DFT results

formula; space group; system; functional; result; lab value
Al2GaAs3; P3m1, No. 156; -; r2SCAN meta-GGA; average volume per atom 22.9 A^3/atom; -
layered RhLiO2; -; -; DFT (PBEsol); average volume per atom 9.3 A^3/atom; -
NbTiSiGe; Cmm2, No. 35; -; DFT (PBEsol); average volume per atom 15.5 A^3/atom; -
AlSb (aluminium antimonide); -; -; PBE+D3(BJ); calculated Eg^dir 1.578 eV; smallest direct gap 2.3 eV
cubic dilithium sulfide; -; at 6 gigapascals; HSE06 hybrid DFT; calculated Eg^dir 6.101 eV; -
L12 PbPd3; -; -; DFT (PBEsol); average volume per atom 16.5 A^3/atom; volume 16.16 Å³/atom (diffraction)
GaBP2; P-4m2, No. 115; under biaxial strain of -1% in the (001) plane; DFT-LDA; calculated Eg^dir 0.707 eV; -
HfTi2C2N; I4mm, No. 107; at the lattice parameters of Ti2VC2N; r2SCAN meta-GGA; "electronic density of states near the Fermi level (within about 0.2 eV) 0.224 states/eV per atom; free-carrier plasma energy averaged over all directions 5.527 eV; basal-plane Drude plasma energy ħω_p 5.431 eV; c-axis Drude plasma frequency 5.713 eV; directionally averaged resistivity–mean free path product 11.62 10⁻¹⁶ Ω m²; ρ0λ within the basal plane 11.88 10⁻¹⁶ Ω m²"; -
zircon-type lutetium vanadate; I41/amd, No. 141; -; PBE0; calculated Eg 5.14 eV; band gap 3.87 eV (luminescence excitation spectra)
Rh2MgO4; Fd-3m, No. 227; at the lattice parameters of MgAl2O4; GLLB-SC; calculated Eg 2.87 eV; -
Ca2Sb; I4/mmm, No. 139; -; DFT (PBEsol); bulk modulus B0 38 GPa; -
AlIn2As3; Imm2, No. 44; at the lattice parameters of In2AlP3; DFT (PBEsol); "average nearest-neighbor distance 2.427 angstrom; avg. NN distance at the As site (4 neighbors) 2.486 angstrom"; -